Simulation summary

Calculations on SrAl2HfO6 (R32) with RPBE yield a volume per atom of 10.7 Å³ per atom.
Calculations on Ga3Al3NAs5 (Pmm2) with optB88-vdW (remark: doubtful: it includes the strain energy of another functional's geometry) yield an enthalpy of formation of -0.38 eV atom⁻¹.
With PBE, we obtain for TiTaRe2 (Pmmm) a D(E) averaged from about 0.2 eV below to about 0.2 eV above EF of 0.491 states/eV per atom and a mean magnitude of the group velocity on the Fermi surface of 6.127 10⁵ m/s.
With rigid-ion Morse (force field), we obtain for ZrSi3O8 (P3m1) a volume per atom of 20.5 Å³ per atom.
Experimentally, MgSiN2 (Pna21) has a smallest direct gap of 6.35 eV (film, optical transmittance). Calculations on MgSiN2 (P3m1) with mBJ yield a theoretical smallest valence-to-conduction band gap at the same k-point of 2.312 eV.
Calculations on Ga2In3AlN6 (Pmm2) (at 4 GPa) with AM05 (remark: doubtful: the gap is so narrow that the bands may be inverted) yield a direction-averaged hole mass mh (harmonic mean) of 0.556 m0.
Calculations on Lu2LaAlO6 (I4/m) with MACE-MPA-0 (machine-learned potential) (remark: without LO-TO splitting) yield a highest-frequency Γ mode without LO–TO splitting of 829 cm^-1.
With PBE, we obtain for MgCdCo4O6 (Cm) (remark: not the ground state) a Co-site bond length averaged over the 4 nearest neighbours of 1.979 Å.